At the PBE+D3(BJ) level, the (1 0 0) surface of ZnSnN<sub>2</sub> in No. 29 (slab thickness = 8.9 Å) shows an ionization energy of 5.07 eV. At the DFT (PBE) level, the (1 0 0) surface of Hf<sub>3</sub>SiO<sub>8</sub> in No. 65 (slab thickness = 9.9 Å) shows an ionization energy of 6.37 eV. According to PW91, the (1 0 0) surface of Ga<sub>2</sub>AlNP<sub>2</sub> in No. 44 (slab thickness = 5.4 Å) has an ionization energy of 4.87 eV. At the vdW-DF-cx level, the (0 0 1) surface of tetragonal rutile SnO<sub>2</sub> (slab thickness = 9.6 Å) shows an ionization energy of 6.67 eV. When SnO2 (rutile, P42/mnm) is measured, the ionisation energy is 8.5 eV. At the DFT (r2SCAN) level, the (1 1 0) surface of vacancy-ordered double perovskite Cs<sub>2</sub>PtBr<sub>6</sub> (slab thickness = 11.7 Å) shows an ionization energy of 6.60 eV. According to PBE+D3(BJ), a sheet of SnO in Pmn21 (2 layers) has an ionization energy of 5.13 eV. Experimentally, SnO (P4/nmm) has an ionisation energy of 4.65 eV (film, p-type, measured in air, photoelectron spectroscopy in air). According to HSE06@PBE, the (100) surface of Li2CaSiO4 in I-42m (7.6 Å film) has an ionization energy of 8.22 eV. At the DFT (r2SCAN) level, a two-dimensional (2D) nanosheet of Ga<sub>6</sub>Te<sub>5</sub>Se (remark: doubtful) shows an ionization energy of 5.57 eV.